Simulation summary

Crystal  Space group  Case  Method  Remark  Result  measured
Pb₄MgSe₂Te₃  R3m  -  DFT-r2SCAN  -  theoretical minimum direct band gap 1.038 eV  -
TaMnIrRh  Pmmm  -  DFT-r2SCAN  doubtful: it relaxed to a cell whose proportions differ from the given one's by over 8%  magnetization M 0.96 μ_B/atom  -
YScCuAg  F-43m  on the lattice of YScAuAg  DFT-PBEsol  -  electronic DOS in a window of about ±0.2 eV centered on the Fermi energy 0.691 states/eV per atom; mean Fermi velocity ⟨v_F⟩ 4.436 10⁵ m/s; direction-averaged Drude plasma frequency 4.509 eV; orientationally averaged ρλ figure of merit 12.34 10⁻¹⁶ Ω m²  -
NbWMo₄  P1̄  -  DFT-PBEsol  -  volume per atom 15.7 Å³ per atom  -
β-beryllium oxide  -  (110) in-plane biaxial strain of +4.5%  optPBE-vdW  -  volume per atom 7.8 Å³ per atom  unstrained BeO (P42/mnm): volume 6.97 Å³/atom (diffraction)
AcRhH₆  R3̄m  -  DFT-HSE06  -  theoretical electronic band gap 3.19 eV  -
ullmannite-type IrBiSe  -  -  DFT (LDA)  -  volume per atom 20.6 Å³ per atom  -
Au₇Cu  Fm3̄m  -  DFT-PBEsol  -  volume per atom 16.4 Å³ per atom  -
Mn₃B₄  Immm  -  DFT-r2SCAN  -  volume per atom 8.1 Å³ per atom  volume 8.24 Å³/atom (diffraction)
CuAl  Pm3̄m  +2.4% (001) biaxial strain, out-of-plane dimension fixed  DFT-r2SCAN  -  electronic DOS in a window of about ±0.2 eV centered on the Fermi energy 0.308 states/eV per atom; mean Fermi velocity ⟨v_F⟩ 9.002 10⁵ m/s; mean in-plane stress (negative in compression) 5.075 GPa  -
KInO2  R3m  -  DFT-HSE06  -  theoretical electronic band gap 3.74 eV  -
Ga₅AlPAs₅  P3m1  -  DFT-r2SCAN  without LO-TO splitting  maximum zone-center phonon frequency (no LO-TO splitting) 382 cm-1  -
Y₂Sc₂AlN₅  Immm  -  DFT-PBEsol  doubtful: the gap is so narrow that the bands may be inverted  hole effective mass (harmonic mean over directions) 0.381 m_0  -
Mg9InAl2  P4/mmm  -  SevenNet-0 (machine-learned potential)  -  G_H 8.69 GPa; Hill-averaged Young's modulus 24.37 GPa; elastic modulus C11 56.74 GPa; elastic modulus C12 33.50 GPa; elastic modulus C13 33.84 GPa; elastic modulus C33 54.45 GPa  -
FrNa2AsS4  I-42m  -  SCAN  -  CBM effective mass 0.88 m_0  -
AsSeCl  P3m1  -  vdW-DF-C09  without LO-TO splitting  maximum zone-center phonon frequency (no LO-TO splitting) 281 cm-1  -